Calculated properties

hexagonal BaTlS₆I in No. 187 by SevenNet-0 (machine-learned potential) → average volume per atom 32.3 A^3/atom
cubic lead(II) metasilicate (PbSiO₃) in No. 221 by DFT (LDA) → average volume per atom 9.9 A^3/atom; vs experiment: PbSiO3 (P2/c): volume 14.79 Å³/atom (diffraction)
orthorhombic PtZn₃ intermetallic in No. 25 by DFT (r2SCAN) → average volume per atom 14.1 A^3/atom
cubic cobalt platinum silicide (CoPt₃Si₈) in No. 221 by DFT-PBEsol → average volume per atom 15.0 A^3/atom
tetragonal PtAu₂In intermetallic in No. 119 by DFT (LDA) → average volume per atom 16.8 A^3/atom
Ruddlesden-Popper Ba₂ZrO₄ in No. 139 by DFT-PBEsol → average volume per atom 16.6 A^3/atom; vs experiment: volume 17.16 Å³/atom (diffraction)
CdI2-type silicon(IV) sulfide by vdW-DF3-opt2 → average volume per atom 18.1 A^3/atom; vs experiment: SiS2 (I-42d): volume 21.34 Å³/atom (diffraction)
orthorhombic Zr₂NbCo₂ intermetallic in No. 71 by DFT-PBEsol → average volume per atom 16.4 A^3/atom
MgZn3Se3Te in P3m1 by hybrid DFT (HSE06) → average volume per atom 25.4 A^3/atom
orthorhombic calcium zinc cadmium silicide (Ca₄Zn₃CdSi₄) in No. 44 by PET-MAD-S 1.6 (machine-learned potential) → average volume per atom 21.8 A^3/atom
monoclinic Sr₂Zn₄AlInSi₂ in No. 5 by DFT (r2SCAN) → average volume per atom 20.4 A^3/atom
tetragonal lithium indium gallium selenide (Li₂InGaSe₄) in No. 82, under 4.5 GPa pressure by PBEsol+D3(BJ) → average volume per atom 21.5 A^3/atom